First-principles data

HSE06 hybrid DFT run on AgZr₂S₄ in Fd3̄m, No. 227, Se substitutional on S (Se_S), 1 of 32 replaced finished: substitution energy = 0.38 eV
HISS+SOC run on SnHfGe₂O₈(100) slab in Cmmm, No. 65, thickness t = 9.7 Å finished: ionization energy = 9.49 eV
HSE06 hybrid DFT run on RhV(100) slab in Cmmm, No. 65, thickness t = 14.4 Å (remark: doubtful: it includes the strain energy of another functional's geometry) finished: surface energy = 3.26 J/m2
DFT (PBEsol) run on Ti5TaCo6, (010) film, about 12 Å thick ({110} on the underlying cubic axes), with Pt for the outermost Co (remark: doubtful) finished: density of states within about 0.2 eV of the Fermi level = 1.027 states/eV per atom, spin polarisation near the Fermi level = 9.08 %, largest spin moment on one atom = 0.686 μB
HSE06 hybrid DFT run on SnSSe in I2₁2₁2₁, No. 24, As substitutional on Se (As_Se), 25% As doping finished: calculated widest gap near the Fermi level = 1.621 eV, calculated gap between filled and empty levels = 1.621 eV, net spin moment of the cell = 1 μB, largest spin moment on one atom = 0.544 μB; vs experiment: SnSSe (alloy, P-3m1): band gap 1.59 eV (nanostructure, diffuse reflectance)
DFT (PBEsol) run on Sc₂YN₃(100) slab in Pmmn, No. 59, thickness t = 4.9 Å finished: surface energy = 2.97 J/m2
mBEEF run on ZrICl in C2/m, No. 12 finished: calculated band gap = 0.71 eV
HSEsol run on Al₂CuCo in Cmme, No. 67 finished: volume = 11.9 Å³/atom